Calculated properties

As measured, Li3Au (Fm-3m) has a = 6.302 Å (diffraction).
Task: estimate the PBEsol result for Li3Au (Fm-3m).
Answer: lattice parameter a 6.217 Å

Q: What does LDA give for magnesium on the lithium site (9-fold site) in Li3Sb (P6_3/mmc) (1.85% Mg doping)?
A: The lattice parameter a is 4.567 Å, the lattice constant c is 8.108 Å, the ⟨d⟩ from the doped site to its 9 NNs is 2.960 Å and the change in average atomic volume is -0.001 %.

Task: estimate the PBEsol result for gallium on the cobalt site (next to 1 Co, 8 Fe and 3 Ni) in Fe8Co5Ni3 (P2/m) (1 out of 10).
Answer: lattice parameter a 4.977 Å, b lattice parameter 3.491 Å, lattice constant c 10.27 Å, ⟨d⟩ from the doped site to its 12 NNs 2.516 Å and change in average atomic volume -1.015 %

Experimentally, Bi2Se3 (Pnma) has a = 11.83, b = 4.09, c = 11.62 Å (diffraction, on the paper's own axes). Experimentally, Bi2Se3 (R-3m) has a density of 7.51 g/cm³ (298 K).
Q: What does PBEsol give for Bi2Se3 (Pnma)?
A: The lattice parameter a is 11.72 Å, the b lattice parameter is 4.106 Å, the lattice constant c is 11.40 Å, the density ρ is 7.931 g/cm^3, the average nearest-neighbor distance is 2.797 Å and the average distance from Se to its 3 nearest neighbors is 2.907 Å.

Q: What does r2SCAN give for sulfur on the selenium site (2-fold site) in ordered Ba1.5Sr0.5H3NSe6 (P-6) (1 out of 12)?
A: The lattice parameter a is 8.530 Å, the lattice constant c is 9.101 Å, the mean dopant–nearest-neighbour distance is 1.653 Å and the change in average atomic volume is -0.708 %.

Q: What does r2SCAN give for antimony on the tin site (site 6 of 6) in ordered Sn0.375Ge0.625 (Pm) (16.7% Sb doping)?
A: The lattice parameter a is 6.003 Å, the b lattice parameter is 4.309 Å, the lattice constant c is 17.14 Å, the ⟨d⟩ from the doped site to its 4 NNs is 2.732 Å and the change in average atomic volume is 1.553 %.

Task: estimate the PBE result for MgGeO3 (P1).
Answer: lattice parameter a 3.007 Å, b lattice parameter 6.084 Å and lattice constant c 6.519 Å

Q: What does r2SCAN give for Pa3Sb4 (I-43d)?
A: The lattice parameter a is 9.144 Å.